MnPtTe (manganese platinum telluride) [R3m, #160], -0.5% [1-100] uniaxial strain by PET-OMat-S (machine-learned potential) -> V/N 21.3 Å³/atom
C₅H₆O₂ [P2₁/c, #14], at a pressure of 1.5 GPa by r²SCAN+D3(BJ) -> V/N 7.8 Å³/atom [experimental value: C5H6O2 (P21/c) at ambient pressure: volume = 9.14 Å³/atom (163 K, diffraction)]
In2Ga3Al3P8 [P3m1] by hybrid DFT (HSE06) -> V/N 21.7 Å³/atom
Sr₆Ca₆SnSi₅ (strontium calcium tin silicide) [P-6, #174] by DFT (PBEsol) -> V/N 30.1 Å³/atom
AuRuNiSi₃ (gold ruthenium nickel silicide) [Pm, #6] by hybrid DFT (HSE06) -> V/N 13.5 Å³/atom
intermetallic Fe₃Sn₄ [C2/m, #12], at a pressure of 4.5 GPa by DFT (PBEsol) -> V/N 17.2 Å³/atom
VCuGa2 [P4/mmm] by DFT (PBEsol) -> V/N 13.2 Å³/atom
Ge₂ZrTiO₆ [Pm, #6] by MACE-MPA-0 (machine-learned potential) -> V/N 14.1 Å³/atom
intermetallic ZrTaRu₂ [P4/mmm, #123], +2.4% [100] uniaxial strain by DFT (PBEsol) -> V/N 16.2 Å³/atom
PbCdSn₂Te₄ (lead cadmium tin telluride) [I4/mmm, #139] by DFT (r2SCAN) -> V/N 31.8 Å³/atom
Cr [Im-3m], -0.5% biaxial strain in the (001) plane by DFT (PBEsol) -> V/N 11.1 Å³/atom [experimental value: unstrained Cr (Im-3m): volume = 11.99 Å³/atom (diffraction)]
Cd₄ZnSTeSe₃ [C2, #5] by DFT (PBEsol) -> V/N 27.2 Å³/atom
La₆P₃As₂Bi [C2/m, #12] by DFT (PBEsol) -> V/N 28.6 Å³/atom
NbVF₆ (niobium vanadium fluoride) [Fm-3m, #225] by MS0 (remark: not the ground state) -> V/N 16.3 Å³/atom
C₂I₄O₂Pt₂ [C2/c, #15], at a pressure of 2 GPa by r²SCAN+D3(BJ) -> V/N 25.2 Å³/atom
Pb₂RuTaO₆ (lead ruthenium tantalum oxide) [P4/mmm, #123], under biaxial strain of -2% in the (110) plane by DFT (PBEsol) -> V/N 12.5 Å³/atom